crystal & symmetry & system & lab value & functional & result \\
\hline
AuVF6 & R-3 & - & - & HSE06 & calculated smallest direct gap 1.550 eV \\
palmierite-type strontium orthovanadate & - & +3% biaxial strain in the (0001) plane & unstrained Sr3V2O8 (R-3m): volume 14.10 Å³/atom (diffraction) & r2SCAN & volume 14.7 Å³ per atom \\
PtWS$_4$ & R-3m & - & - & HSE06 & calculated band gap 0.00 eV \\
CdPbSeTe & P4/nmm & - & - & r2SCAN & density 7.370 g/cm³; mean distance to the nearest neighbour 2.780 Å; lattice constant a 4.468 Å; lattice constant c 11.88 Å; mean distance from the Pb site to its 6 nearest neighbours 3.160 Å \\